According to PET-MAD-S 1.6 (machine-learned potential), the yttrium scandium aluminum nitride YSc2AlN4 (No. 139) (remark: without LO-TO splitting) has a highest Γ-point phonon frequency of 549 cm⁻¹.
According to PET-MAD-S 1.6+D3(BJ) (machine-learned potential), Ba3CaCl8 (Pm-3m) (remark: without LO-TO splitting) has a highest Γ-point phonon frequency of 211 cm⁻¹.
According to PBE, PdFe intermetallic (No. 221) (on the lattice of CoFe) (remark: without LO-TO splitting) has a highest Γ-point phonon frequency of 262 cm⁻¹.
According to optB88-vdW, BiGaSeTe2 (R3m) (remark: without LO-TO splitting) has a highest Γ-point phonon frequency of 181 cm⁻¹.
According to PBE+D3(BJ), Ga2TeSe (P-3m1) (+3.6% biaxial strain in the (0001) plane) (remark: without LO-TO splitting) has a highest Γ-point phonon frequency of 279 cm⁻¹.
At the GFN1-xTB (tight binding) level, ordered In0.5Ga1.5O3 (No. 146) (+2.4% uniaxial strain along [0001]) (remark: without LO-TO splitting) shows a highest Γ-point phonon frequency of 520 cm⁻¹.
Experimentally, unstrained BN (hexagonal, AA' stacking, P63/mmc) has a highest zone-centre phonon of 1366 cm⁻¹ (Raman spectroscopy). According to LDA, BN (P-6m2) (+4.5% biaxial strain in the (0001) plane) (remark: without LO-TO splitting) has a highest Γ-point phonon frequency of 1155 cm⁻¹.
In experiments on unstrained PbTiO3 (tetragonal perovskite, P4mm), the highest zone-centre phonon is 626.8 cm⁻¹ (ceramic, 300 K, unpolarised Raman). At the PBEsol level, tetragonal PbTiO3 (P4mm) (+2% biaxial strain in the (001) plane) (remark: doubtful; without LO-TO splitting) shows a highest Γ-point phonon frequency of 609 cm⁻¹.
At the SevenNet-l3i5 (machine-learned potential) level, ordered Ta0.5Nb0.5O2 (No. 65) (remark: without LO-TO splitting) shows a highest Γ-point phonon frequency of 614 cm⁻¹.
In the lab, SnO2 (P42/mnm) shows a highest zone-centre phonon of 776 cm⁻¹ (rutile, B2g Raman). At the PBEsol level, rutile SnO2 (No. 136) (remark: without LO-TO splitting) shows a highest Γ-point phonon frequency of 733 cm⁻¹.
As measured, unstrained GaP (zinc blende, F-43m) has a highest zone-centre phonon of 367.3 cm⁻¹ (300 K, Raman scattering). According to r2SCAN+D3(BJ), zinc-blende GaP (No. 216) (+2.4% biaxial strain in the (001) plane) (remark: without LO-TO splitting) has a highest Γ-point phonon frequency of 362 cm⁻¹.
Experimentally, Ge3N4 (Fd-3m) has a highest zone-centre phonon of 856 cm⁻¹ (powder, Raman spectroscopy). At the r2SCAN+D3(BJ) level, phenacite-type Ge3N4 (remark: without LO-TO splitting) shows a highest Γ-point phonon frequency of 925 cm⁻¹.